Computed values

compound, space group, case, method, mean atomic volume [Å3/atom], measured
Mg7Se5Te2, "R3m, rhombohedral", [11-20] axis strained uniaxially by +2%, PET-OMat-S (machine-learned potential), 29.2, -
W4Mo3, "I4/mmm, tetragonal", -, EAM (force field), 15.9, -
CoAg3Cu4, "P2/m, monoclinic", -, r²SCAN, 13.8, -
Ta5VCr2, "I4/mmm, tetragonal", ε_biax = +1.5% in the (110) plane, MACE-MPA-0 (machine-learned potential), 16.3, -
ScPd6Ge2, P-62m, -, PBEsol, 15.1, -
4Ha-tantalum(IV) selenide, -, -, rev-vdW-DF2, 21.9, TaSe2 (P63/mmc): volume = 21.58 Å³/atom (diffraction)
Ag2CuNTe4, "I-4, tetragonal", -, r²SCAN, 25.3, -
Sn3MgO4, "Amm2, orthorhombic", -, LDA, 16.7, -